We ran rVV10 on AlN (P-6m2) and found that its atomic volume is 12.9 Å^3/atom. Experimentally, AlN (P63mc) has a volume of 10.43 Å³/atom (diffraction).

When CuNiZn$_2$ (#123) is calculated with PET-OMat-S (machine-learned potential), the E$_{mix}$ (ref. CuZn and NiZn, both P4/mmm) is -4.318 meV atom⁻¹.

We ran GGA-PBEsol on Hf$_2$ZrAl (#25) and found that its electronic density of states near the Fermi level (within about 0.4 eV) is 0.921 states/eV per atom and its E$_{mix}$ (ref. HfZr and HfAl, both P-6m2) is -54.13 meV atom⁻¹.

We ran GGA-PBE on Zr$_2$TiPtSi$_4$ (#6) and found that its ΔH$_f$ is -0.68 eV atom⁻¹.

We ran DFT-LDA on beta-Mg$_2$Si and found that its atomic volume is 20.8 Å^3/atom. Measurements on it find a volume of 21.22 Å³/atom (diffraction).

When hexagonal LaCl3 (P63/m) is calculated with GGA-PBE, the atomic volume is 27.3 Å^3/atom.

When Se substituting for As (next to 4 B) in Al4B4Sb5As3 (P3m1) (1 in 9) is calculated with GGA-PBE, the lattice constant a is 3.942 Å, the length of lattice vector c is 26.30 Å, the mean dopant–neighbour distance over the 4 closest atoms is 2.678 Å and the change in cell volume per atom is 1.187 %.

When Sb substituting for Ge (next to 4 Si) in SiGe (P3m1) (1 in 16) is calculated with GGA-PBE, the lattice constant a is 3.995 Å, the length of lattice vector c is 12.99 Å, the mean dopant–neighbour distance over the 4 closest atoms is 2.601 Å and the change in cell volume per atom is 1.786 %.

We ran GGA-PBE on a thin film exposing the (110) face of CdTe (~9 Å thick) and found that its lattice constant a is 4.664 Å, its length of lattice vector b is 6.595 Å, its average nearest-neighbour interatomic distance is 2.813 Å and its separation of the outermost nuclei along the surface normal is 7.539 Å.

When the (110) surface plane of NiCu$_2$Al (#216) (8.1 Å slab) is calculated with r²SCAN, the electronic density of states near the Fermi level (within about 0.2 eV) is 0.389 states/eV per atom.

We ran PBE+U on MnFeAlGaF10 (Cm) and found that its net magnetization is 0.64 μB per atom.

We ran GGA-PBE on Al$_2$B$_2$N$_3$P (#8) and found that its electronic density of states near the Fermi level (within about 0.2 eV) is 0.226 states/eV per atom.